Simulation summary

Crystal; Symmetry; Case; measured; Theory; Remark; Electron affinity (EA) [eV]
CsTl2NbTe4(001) surface; I-42m; 9.0 Å thick film; -; HSE; -; 3.3
SrTcO3(100) surface; C2/m; 12.2 Å thick film; -; GGA-PBEsol; -; 3.1
ordered Cs0.2Rb0.8F(010) surface; C2/m; 8.0 Å thick film; -; DFT-LDA; -; 0.5
MgAc2O4(100) surface; I4/mmm; 7.9 Å thick film; -; SOGGA; -; 1.5
ScBiSb2Se6; Cm; 2D sheet, 1L; -; r2SCAN+D3(BJ); doubtful; 4.3
PbAt2; P6_3mc; 2D sheet, 1L; -; mBEEF; -; 3.9
ordered Cs0.5Rb0.5SbS2(100) surface; C2; 19.7 Å thick film; -; vdW-DF-C09; -; 2.5
LuVO3(100) surface; Pnma; 5.5 Å thick film; -; HSEsol; doubtful: this k-mesh is coarse for a metal; 2.6
powellite (calcium molybdenum oxide); -; (101)-oriented surface, 9.5 Å thick film; -; AM05; -; 2.0
USb2O6; C2/m; 2D sheet, 1L; -; r2SCAN+D3(BJ); -; 4.2
NaO2Cl(100) surface; C2/c; 11.6 Å thick film; -; GGA-PBEsol; -; 2.6
CaHe2ZrF6(110) surface; Fm-3m; 6.0 Å thick film; -; r²SCAN; -; 2.0
HfGeSi2O8(100) surface; Cmm2; 9.2 Å thick film; -; TM; -; 5.6
SnS (stannous sulfide); P4/nmm; (100)-oriented surface, 10.4 Å thick film; SnS (orthorhombic (GeS-type, Pnma)): electron affinity = 3.78 eV ((100) face, photoemission plus optical absorption); HSE; -; 3.7
MgTe (magnesium telluride); P4_2/mnm; (100)-oriented surface, 7.8 Å thick film; -; HSE; -; 2.8
UPO4Cl(001) surface; Cmcm; 7.0 Å thick film; -; MS-PBEl; -; 4.3
AlB2P2As(100) surface; C2; 15.4 Å thick film; -; HSE; -; 4.2
CaO4Cl2; -; neutral Cl vacancy in a sheet, 28-atom cell; -; HSE; doubtful; 2.4
SiC (carborundum); R3m; 2D sheet, layer count 3; SiC (phase not stated): electron affinity = 4 eV; HISS; doubtful; 2.5
AlSb; P42/mnm; (001) surface, 10.9 Å film; AlSb (zincblende, F-43m): electron affinity = 3.65 eV; DFT-LDA; -; 4.3
K2NaNbSe4; I-42m; (100) surface, 15.9 Å film; -; TASK; doubtful: the cells may differ in a second way, such as a distortion that only some of them made, so their differences needn't come from the stated change; 3.5
CdI2 (cadmium diiodide); R-3m; 2D sheet, layer count 2; -; HSE06+D3; -; 3.6
MgLaCuP2; P3m1; (11-20) surface, 8.2 Å film; -; mBEEF; -; 2.8
HfSn2Se6; R-3; sheet, 1 layer; -; HISS; doubtful: this k-mesh is coarse for a metal; 5.6